Computed values

Rb2AgCuCl6 (I4/mmm) / HSE06 / theoretical electronic band gap: 0.00 eV
AgSnSbTe3 (P21/m) / r²SCAN+rVV10 / m_e* (18° from [100]): 0.17 m₀ / effective mass of electrons along the crystallographic b axis: 0.30 m₀ / effective electron mass at 18° to the ab-plane normal: 0.64 m₀
Ho₃PrS₆ (P2₁/m) / r2SCAN / K/μ: 2.09 / longitudinal acoustic velocity: 4.70 km/s / transverse sound velocity: 2.54 km/s / average acoustic velocity: 2.83 km/s / Θ_D: 294 K / minimum lattice thermal conductivity κ_min: 0.66 W/(m·K)
FeHf₄P (P4/mcc) / r2SCAN / V_zz at the P nucleus: 7.23 ×10²¹ V/m² / asymmetry parameter of the electric field gradient at P: 0.00
F₅Rh (C2/c) / r²SCAN+rVV10 / volume per atom: 12.4 Å^3/atom [experimental value: F5Rh (P21/c): volume = 13.83 Å³/atom (diffraction)]
La₃MgO (Pm-3m) / r²SCAN+rVV10 / ε_2 at 0.5 eV excluding the intraband (Drude) term: 28 / ε_2 at 0.75 eV excluding the intraband (Drude) term: 31 / ε_2 at 1 eV excluding the intraband (Drude) term: 23 / ε_2 at 1.25 eV excluding the intraband (Drude) term: 21 / ε_2 at 1.5 eV excluding the intraband (Drude) term: 22 / ε_2 at 2 eV excluding the intraband (Drude) term: 19
Fr₂MnO₄Rb (Imm2) / r²SCAN+U / E_form: -1.71 eV/atom
CoLi₂O₆Si₂ (Fdd2) / HSE06 / theoretical electronic band gap: 5.13 eV
As₂BaCoO₈ (R-3) / r²SCAN+U / average spin moment m_s per Co site including the moments it induces: 1 Bohr magnetons
Al₂Mg₂Se₅ (P-3m1) / r²SCAN+rVV10 / shortest Al–Se bond length: 2.29 Å / shortest Mg–Se bond length: 2.65 Å
monoclinic GeO2 (P21/c) / r2SCAN / density of states effective mass for electrons: 0.26 m₀ / N_c at 300 K: 3.2e+18 cm⁻³ / gap to the next-higher conduction band: 3.51 eV / effective mass (holes): 3.0 m₀ / effective hole mass for density of states calculations: 4.6 m₀ / effective density of states at the valence band edge at 300 K: 2.4e+20 cm⁻³
C₃Cr₂Er₂ (C2/m) / r2SCAN / Er 5d electron count per atom (filled states): 2.0 / Cr 3d electron count per atom (filled states): 5.0 / centroid of the occupied Cr 3d PDOS (E_F = 0): -2.79 eV / C 2p electron count per atom (filled states): 3.2 / centroid of the occupied C 2p PDOS (E_F = 0): -3.65 eV